NbTl$_{3}$S$_{4}$ (I-43m) was studied in r2SCAN and r2SCAN+rVV10, where its static relative permittivity equals 17.7.

Within r2SCAN+U and HSE06, Tutton's salt Tl$_{2}$Fe(SO$_{4}$)$_{2}$·6H$_{2}$O is found to have a static relative permittivity of 8.5.

Li$_{2}$OHI (Pnma) was studied in r2SCAN meta-GGA, where its static relative permittivity equals 4.8.

Na$_{4}$MgS$_{6}$C$_{6}$N$_{6}$ (P-31c) was studied in r2SCAN meta-GGA, where its static relative permittivity equals 5.4.

Within r2SCAN meta-GGA, AlBiAg$_{2}$S$_{4}$ (Pmn2$_{1}$) is found to have a static relative permittivity of 13.1.

Within r2SCAN meta-GGA, Mg3Nb6O11 (P-3m1) is found to have a static relative permittivity of 12.9.

When LiBr (Fm-3m) is measured, the static permittivity is 13.25. wurtzite lithium bromide was studied in r2SCAN meta-GGA, where its static relative permittivity equals 4.7.

Within r2SCAN and r2SCAN+rVV10, CdInSbTe (R3m) is found to have a static relative permittivity of 13.6.

KScHBP2O9 (P-1) was studied in r2SCAN meta-GGA, where its static relative permittivity equals 6.9.

ordered Ba$_{0.5}$Sr$_{0.5}$Si$_{2}$O$_{2}$N$_{2}$ (P1) was studied in r2SCAN meta-GGA, where its static relative permittivity equals 10.7.

Within r2SCAN meta-GGA, CsC$_{2}$N$_{5}$ (C2/c) is found to have a static relative permittivity of 4.6.

Within r2SCAN and r2SCAN+rVV10, HgMg$_{2}$Se$_{3}$ (Cc) is found to have a static relative permittivity of 10.0.

Nb$_{4}$Ag$_{2}$O$_{11}$ (Cc) was studied in r2SCAN meta-GGA, where its static relative permittivity equals 145.0.

When Li2O (Fm-3m) is measured, the static permittivity is 8.8 (polycrystal, 298 K). antifluorite lithia was studied in r2SCAN meta-GGA, where its static relative permittivity equals 7.0.

V$_{2}$FeSe$_{4}$ (Cm) was studied in r2SCAN+U and HSE06, where its static relative permittivity equals 19.2.

Within r2SCAN and r2SCAN+rVV10, Au$_{2}$SrS$_{2}$ (I4$_{1}$/amd) is found to have a static relative permittivity of 12.4.

Within r2SCAN meta-GGA, TiMgCu$_{2}$Se$_{4}$ (I-42m) is found to have a static relative permittivity of 12.5.

Within r2SCAN+U and HSE06, MnZnF$_{5}$ (C2/c) is found to have a static relative permittivity of 7.9.

Measurements on CuSO4 (Pnma) find a static permittivity of 10.3 (293 K, anhydrous). Within r2SCAN and HSE06, copper(II) sulfate (CuSO$_{4}$) (Pnma) is found to have a static relative permittivity of 7.2.

In the lab, SnTe (Fm-3m) shows a static permittivity of 1770 (298 K, from infrared). tin(II) telluride (SnTe) (Pnma) was studied in r2SCAN and r2SCAN+rVV10, where its static relative permittivity equals 38.2.

Within r2SCAN and r2SCAN+rVV10, indium monotelluride (InTe) (R3m) is found to have a static relative permittivity of 10.7.

In the lab, Hf0.5Ti0.5O2 (alloy, Pbcn) shows a static permittivity of 33 (293 K, dielectric measurement at 1 kHz). ordered Hf$_{0.5}$Ti$_{0.5}$O$_{2}$ (P2$_{1}$2$_{1}$2) was studied in r2SCAN meta-GGA, where its static relative permittivity equals 62.4.

Within r2SCAN meta-GGA, Al$_{2}$RuTi (F-43m) is found to have a static relative permittivity of 54.9.

Within r2SCAN meta-GGA, Cu3Ga3SiSe8 (P-4) is found to have a static relative permittivity of 10.6.

Pd$_{2}$La$_{2}$O$_{7}$ (Fd-3m) was studied in r2SCAN meta-GGA, where its static relative permittivity equals 19.1.

CrScTeO$_{6}$ (P-31c) was studied in r2SCAN+U and HSE06, where its static relative permittivity equals 13.7.

InAgTeS (Cc) was studied in r2SCAN and r2SCAN+rVV10, where its static relative permittivity equals 11.3.

Tl$_{4}$GeS$_{4}$ (Cc) was studied in r2SCAN and r2SCAN+rVV10, where its static relative permittivity equals 28.3.

Within r2SCAN and r2SCAN+rVV10, Sr2B2S5 (P1) is found to have a static relative permittivity of 7.3.

RuAsP (Pmn2$_{1}$) was studied in r2SCAN meta-GGA, where its static relative permittivity equals 30.3.

NiBa$_{2}$TeO$_{6}$ (R-3m) was studied in r2SCAN+U and HSE06 (remark: has imaginary modes), where its static relative permittivity equals 16.4.

Within r2SCAN and r2SCAN+rVV10, AlGeTe (R-3m) is found to have a static relative permittivity of 10.2.